{"formula": "ThOSe (thorium oxide selenide)", "sg": "#129", "case": "structure relaxed at the r²SCAN level", "xc": "an optimally tuned hybrid with spin-orbit coupling", "calculated energy band gap [eV]": 1.7, "experiment": "band gap 1.65 eV (single crystal, single-crystal optical absorption)"}
{"formula": "γ-indium(II) selenide", "xc": "HSE06", "volume per atom [Å³ per atom]": 32}
{"formula": "LuN", "sg": "Fm-3m", "case": "on the r2SCAN structure", "xc": "HSE06 with spin-orbit coupling", "calculated energy band gap [eV]": 0.8, "experiment": "band gap 1.6 eV (rock-salt)"}
{"formula": "stannite-type copper zinc tin selenide", "xc": "PBE+D3", "volume per atom [Å³ per atom]": 23, "experiment": "volume 22.93 Å³/atom (diffraction)"}